{"formula": "zinc-blende InP", "case": "[110] axis strained uniaxially by -2.25%", "xc": "optB88-vdW", "volume [Å³ per atom]": 26, "measured": "unstrained InP (F-43m): volume = 25.41 Å³/atom (diffraction)"}
{"formula": "tetragonal Hf2MoN4Ti", "sg": "#99", "case": "under an applied pressure of 9 GPa", "xc": "PET-OMAD-S (machine-learned potential)", "volume [Å³ per atom]": 10}
{"formula": "NiCu2Li", "sg": "P4/mmm", "xc": "PBEsol", "volume [Å³ per atom]": 11}
{"formula": "tetragonal NbO4Ti", "sg": "#115", "case": "under an applied pressure of 1.5 GPa", "xc": "MACE-MPA-0 (machine-learned potential)", "volume [Å³ per atom]": 11}